GeSSe (space group P3m1) by r²SCAN+D3(BJ) → average volume per atom 21.1 Å^3/atom
4H-gold (space group P6₃/mmc, hexagonal) by PET-MAD-S 1.6 (machine-learned potential) → average volume per atom 17.8 Å^3/atom; vs experiment: Au (Fm-3m): volume 16.88 Å³/atom (293 K, diffraction)
ZrTiNbN₃ (space group Imm2, orthorhombic) by DFT-PBE → average volume per atom 10.9 Å^3/atom
SrCaTi₂O₆ (space group Fm3̄m, cubic) by DFT-PBEsol → average volume per atom 11.6 Å^3/atom